DFT results

ZnSe (R3m); optB86b-vdW; calculated E_g^dir: 1.225 eV; vs lab value: ZnSe (F-43m): band gap 2.7 eV (bulk)
Hf4ZrS9Te (P3m1); rVV10 (remark: without LO-TO splitting); highest phonon wavenumber at q = 0 (without LO–TO splitting): 329 cm-1
BaMgAl3 (I-4m2), -1% [100] uniaxial strain; PBEsol+D3(BJ); D(E) averaged from about 0.2 eV below to about 0.2 eV above E_F: 0.339 states/eV per atom; strain energy E_s: 0.541 meV per atom; σ (uniaxial, tension positive): -0.769 GPa
RuPtNiAl3 (P4mm); PBEsol; volume per atom: 13.1 Å³ per atom
K2TaNbO6 (Imm2), (010) in-plane biaxial strain of +2%; r²SCAN; volume per atom: 13.2 Å³ per atom
LaScPd2 (P4/mmm); rev-vdW-DF2; D(E) averaged from about 0.2 eV below to about 0.2 eV above E_F: 0.952 states/eV per atom; mean magnitude of the group velocity on the Fermi surface: 4.164 10⁵ m/s
BaCrF6 (R-3m), external pressure of 8 GPa; SOGGA11; D(E) averaged from about 0.2 eV below to about 0.2 eV above E_F: 0.975 states/eV per atom; spin polarization near the Fermi level: 100 %; largest atomic spin magnetic moment: 1.917 μ_B
CoCu (Amm2); EAM (force field) (remark: without LO-TO splitting); highest phonon wavenumber at q = 0 (without LO–TO splitting): 297 cm-1
NbNi6Al (P-6m2); SevenNet-l3i5 (machine-learned potential); volume per atom: 11.8 Å³ per atom
Y2AgAuTe (P-6m2), external pressure of 3 GPa; HISS; calculated energy gap: 0.00 eV
BaRhCu2 (R3m); r²SCAN; electrical resistivity at 300 K: 12.4 uOhm cm
CuAg2Al3O6 (C2/m); HSE06+BSE; BSE refractive index at 589 nm: 2.458
Y2RuPdZn (Imm2), lattice parameters set to Y2RuNiZn values; HSEsol; calculated energy gap: 0.00 eV
Mg2ZnCdHf2O8 (Imm2); PBEsol; volume per atom: 12.2 Å³ per atom
MnCuZn6 (P4/mmm), -1% biaxial strain in the (001) plane; mTASK; net magnetic moment μ: 0.50 μB per atom
HfZrTa2N2 (Imma); r2SCAN+SOC; heat of formation: -1.25 eV per atom
Ba3SrBi2In2S10 (Cm); HSE06; calculated energy gap: 2.30 eV
In2Ga4PAs5 (Pmm2), -3.6% strain along the [001] axis, no transverse cell relaxation; SevenNet-l3i5+D3(BJ) (machine-learned potential); lowest zone-centre optic mode frequency (negative when imaginary): 46.01 cm-1
Mg2AgInSe4 (I-42m), (100) in-plane biaxial strain of +1.5%; PBEsol (remark: doubtful); static dielectric constant: 9.4
Hf3ZrTi2N6 (P-6m2); PBEsol; electrical resistivity at 300 K: 17.6 uOhm cm
Cs4BaSr3Bi4 (I-42m); PBEsol (remark: doubtful); hole effective mass (harmonic mean over directions): 0.834 m₀
KCdSbI5Br (P1); PET-MAD-S 1.6+D3(BJ) (machine-learned potential); G_VRH: 5.20 GPa; Young's modulus (Voigt–Reuss–Hill average): 13.70 GPa; Poisson's ratio ν_H in the Hill approximation: 0.317; longitudinal sound speed in the polycrystalline material: 2.084 km/s; aggregate shear-wave velocity V_S: 1.079 km/s; elastic Debye temperature θ_D: 104.5 K
SrCaMgPAs (Cmc21); PBEsol (remark: without LO-TO splitting); highest phonon wavenumber at q = 0 (without LO–TO splitting): 339 cm-1
ZnTe (P6422), +2.25% uniaxial strain along [0001], other dimensions held; PBEsol (remark: without LO-TO splitting); highest phonon wavenumber at q = 0 (without LO–TO splitting): 188 cm-1; vs lab value: unstrained ZnTe (zinc blende, F-43m): highest zone-centre phonon 177 cm⁻¹ (single crystal, 300 K, off-resonance Raman)
SrMgZn2 (R-3m), lattice parameters set to SrMgCu2 values; r²SCAN; basal-plane ρλ: 10.34 10⁻¹⁶ Ω m²; (ρλ)_c: 20.83 10⁻¹⁶ Ω m²
Ru2GaGe (Fm-3m); HSE06; calculated energy gap: 0.00 eV
RbHgScF6 (P312), +2.4% uniaxial strain along [11-20]; r²SCAN (remark: without LO-TO splitting); highest phonon wavenumber at q = 0 (without LO–TO splitting): 478 cm-1
KSnBr3 (R3c); PBEsol; elastic Debye temperature θ_D: 118.5 K
Zr4CN2 (I-4m2); r2SCAN+D3(BJ)-ATM+SOC; D(E) averaged from about 0.2 eV below to about 0.2 eV above E_F: 0.599 states/eV per atom
TiNb5W2Al4 (I4mm); r²SCAN; volume per atom: 16.6 Å³ per atom
Mg2AuCu (Fm-3m); MACE-MPA-0 (machine-learned potential); heat of formation: -0.36 eV per atom
BaScAgTe2Se (Cmcm); r2SCAN+D3(BJ)-ATM; heat of formation: -1.47 eV per atom